DFT-r2SCAN predicts that rhombohedral Be6BN4 (#160) has a mass density of 2.70 g cm⁻³, an energy relative to competing phases of 151 meV/atom and a cohesive energy of 5.34 eV atom⁻¹.
DFT-r2SCAN gives tetragonal Co3NiPt4 (#99) a mass density of 16.01 g cm⁻³, an energy relative to competing phases of 54 meV/atom, a cohesive energy of 5.28 eV atom⁻¹ and a DOS at EF of 0.67 per eV per atom.
Experiment gives Cd0.5Zn0.5S0.5Se0.5 (wurtzite, P63mc) a band gap of 2.45 eV (film, 300 K, optical transmission). DFT-HSE06 predicts that rhombohedral CdZnSeS (#160) has a computed band gap Eg of 1.63 eV.
r2SCAN+rVV10 predicts that Pb2TeF2 (I4/mmm) (face: (0 0 1)) has a (001) surface energy (lowest-energy termination) of 0.49 J/m^2.
DFT-r2SCAN gives triclinic Lu15W8TcO48 (#1) a mass density of 9.64 g cm⁻³, an energy relative to competing phases of 18 meV/atom and a cohesive energy of 6.94 eV atom⁻¹.
HSE06+D3 gives Lu2Mg2NiCuBi4 (R3m) a mass density of 9.77 g cm⁻³ and an energy relative to competing phases of 20 meV/atom.
DFT-HSE06 gives monoclinic Sr4WO7 (#4) a computed band gap Eg of 4.39 eV.
r2SCAN+rVV10 gives rhombohedral CsYO2 (#166) a modulus of elasticity in shear of 49 GPa and an elastic modulus of 125 GPa.
DFT-r2SCAN predicts that the (100) surface of CaCu(PO4)(OH) (P212121) has a surface energy per unit area of 0.69 J/m^2.
r2SCANh gives triclinic PdZn15Sn16As8P24 (#1) (remark: the magnetic order is undecided) a largest atom-resolved magnetic moment of 0.52 μB and a magnetization of 0.02 T.
In experiments on MgFe2O4 (P4122), the volume is 9.98 Å³/atom (diffraction). r2SCAN+U+rVV10 gives MgFe2O4 (R-3m) a volume of 11.1 A^3/atom.
DFT-r2SCAN gives the (11-20) surface of TiVMoN3 (P-6) a surface energy per unit area of 2.94 J/m^2.
DFT-r2SCAN gives the orthorhombic Co2AlB2(131) surface (#65) a surface energy per unit area of 1.91 J/m^2.
DFT-r2SCAN predicts that Ce7Y2Pt2Pa2O24 (Imm2) has an incompressibility of 186 GPa.
DFT-r2SCAN predicts that ThAgAsO (Cmme) (remark: another defect is cheaper) has a lowest formation energy of an AB + BA antisite defect pair of 2.84 eV.
DFT-r2SCAN gives WReO6 (P6/mmm) (remark: the magnetic order is undecided) a magnetic moment of 0.04 μB per atom.